{"formula": "rutile HfO2", "sg": "P42/mnm", "xc": "DFT-PBE", "volume [Å³ per atom]": 12.9, "experiment": "HfO2 (P21/c): volume = 11.53 Å³/atom (diffraction)"}
{"formula": "PtNi3Ti2Si2", "sg": "Pm", "case": "+1.2% uniaxial strain along [001]", "xc": "DFT-PBE", "volume [Å³ per atom]": 13.2}